According to r2SCAN meta-GGA, Pr$_3$Sm$_2$Ge$_3$(101) in No. 83 has a work function of 2.92 eV.
When CaSb2O6 (P-31m) is measured, the volume is 13.27 Å³/atom (294 K, diffraction). According to r2SCAN meta-GGA, CaSb$_2$O$_6$ (calcium metaantimonate) in No. 193 has a volume of 13.6 Å³/atom.
When Bi2Ti2O7 (Fd-3m) is measured, the band gap is 2.9 eV (powder). According to DD-r²SCANH with spin-orbit coupling, Bi2Ti2O7 in Fd-3m has a calculated band gap of 3.54 eV.
At the r2SCAN meta-GGA level, KB$_4$CN$_3$ in No. 187 shows a density of 1.76 g/cm³, an energy above competing phases of 28 meV/atom and a cohesive energy of 6.28 eV/atom.
According to r2SCAN meta-GGA, phenakite-type LiGaGeO$_4$(10$\bar{1}$0) has a surface energy of 1.29 J/m2.
According to r2SCAN meta-GGA, the (100) surface of HfSn2O6 in Pmma has an ionization energy of 7.63 eV.
According to r²SCAN+rVV10, BiCu2SbS4 in Cm has a net magnetic moment of 0.00 μB/atom.
According to r2SCAN meta-GGA, CuGaCl4 in I-4 has a density of 3.03 g/cm³, an energy above competing phases of -32 meV/atom and a cohesive energy of 3.08 eV/atom.